crystal  symmetry  experiment  theory  remark  calculated energy gap [eV]
Ca2Pt4Ge3  Cmce, No. 64  -  HSE06  -  0.00
La2NiMnO6  P21/c  optical gap 1.42 eV (assuming direct allowed transitions, at an unstated temperature, from a Tauc plot of absorption, on a polycrystal)  HSE06  -  2.69
LiPb2OsO6  I4/m, No. 87  -  HSE06  -  0.00
TlPbTeI  R3m, No. 160  -  HSE06  -  1.41
Sr3Fe2RhO9  P-3m1, No. 164  -  r²SCAN+U  -  0.20
LiIn3F6  Fm-3m, No. 225  -  HSE06  -  3.67
C14H18Fe  P-1, No. 2  -  HSE06  -  2.50
SrCaSn2As2  P4mm, No. 99  -  HSE06  -  0.00
Ag3SnTe4  Pmn21, No. 31  -  r²SCAN+rVV10  -  0.00
Ba3CdNb2O9  P-3m1, No. 164  -  HSE06  -  4.49
AlSCl  Pca21, No. 29  -  HSE06  -  5.65
C2H10Ga2Ge4N2O12  P-1  -  HSE06  -  5.67
half-Heusler ScPdBi  -  -  HSE06  -  0.35
La2GaGe3  Pmm2, No. 25  -  r²SCAN  -  0.00
C13H9BrN2O2  P21  -  HSE06  -  2.82
Ni7Pd3  C2/m  -  HSE06  -  0.00
CeY3(BO3)4  R32  -  HSE06  -  4.77
AcBrCl2  Pm  -  r²SCAN+rVV10  -  5.08
Na4Y3NpS8  R-3m  -  HSE06  -  1.86
ZnMnTi2O6  R3, No. 146  -  HSE06  -  3.40
RbCuMn2Cl7  I-4m2, No. 119  -  HSE06  -  0.00
RbTl2Al3F12  R-3m, No. 166  -  HSE06  -  6.82
LiPaNSe  R-3m  -  HSE06  HSE06's gap comes out well under the semilocal one, so its electrons may have settled in another state  0.24
Ni12Pd2Si7  P-6, No. 174  -  HSE06  -  0.00
orthorhombic YbH2  -  -  HSE06  -  1.82
BaMn4Sb12  Im-3  -  r²SCAN+rVV10  -  0.00
CaRhPdIn  F-43m, No. 216  -  HSE06  -  0.00
BaCa2Au6  Immm, No. 71  -  HSE06  -  0.00
Li3Pa3Se8  R-3m, No. 166  -  HSE06  -  0.24
cubic perovskite BaPaO3  -  -  HSE06  -  1.46
NaAlSbH  R-3m  -  HSE06  -  2.15
MgNi2IrO6  R3  -  HSE06  -  0.87